Bi4O11P2 (P1, No. 1) was studied in DFT-PBE, where its average volume per atom equals 15.3 Å^3/atom. Within DFT-r2SCAN, Cd2Ca (P6/mmm, No. 191) is found to have an average volume per atom of 25.9 Å^3/atom. WAlO4 (C2/m, No. 12) was studied in DFT-r2SCAN, where its average volume per atom equals 9.9 Å^3/atom. In the lab, it shows a volume of 9.78 Å³/atom (diffraction). Within DFT-r2SCAN, Ac2SrS4 (I-42d, No. 122) is found to have an average volume per atom of 26.3 Å^3/atom. Ta2Ba4O9 (P6_3/mmc, No. 194) was studied in DFT-r2SCAN, where its average volume per atom equals 17.7 Å^3/atom. In experiments on Ta2Ba4O9 (P63/m), the volume is 17.83 Å³/atom (diffraction). Co2Cs2O5 (Cm, No. 8) was studied in r2SCAN+U, where its average volume per atom equals 22.6 Å^3/atom. Within DFT-r2SCAN, RuLiO3 (R32, No. 155) is found to have an average volume per atom of 10.2 Å^3/atom. Within DFT-PBE, Cs2RbYF6 (Fm-3m) is found to have an average volume per atom of 23.6 Å^3/atom. In experiments on it, the volume is 22.29 Å³/atom (diffraction). Within r2SCAN+rVV10, AgCd2InSe4 (Pc) is found to have an average volume per atom of 28.0 Å^3/atom. Within r2SCAN+U, NiMoO3 (P-1) is found to have an average volume per atom of 10.8 Å^3/atom. Within DFT-r2SCAN, OsMgGe2 (P4_2/mnm, No. 136) is found to have an average volume per atom of 17.8 Å^3/atom. BeBP2 (I-42d, No. 122) was studied in DFT-r2SCAN, where its average volume per atom equals 13.3 Å^3/atom. Within DFT-r2SCAN, Yb3LuMg3Al (R-3m) is found to have an average volume per atom of 26.3 Å^3/atom. Within DFT-r2SCAN, TaNi4Ir4Si (P-4m2) is found to have an average volume per atom of 12.6 Å^3/atom. Within DFT-r2SCAN, Pb2AgPt2Y2 (P-4m2, No. 115) is found to have an average volume per atom of 22.8 Å^3/atom. CoK2I3Br (P2_1, No. 4) was studied in r2SCAN+U, where its average volume per atom equals 45.9 Å^3/atom.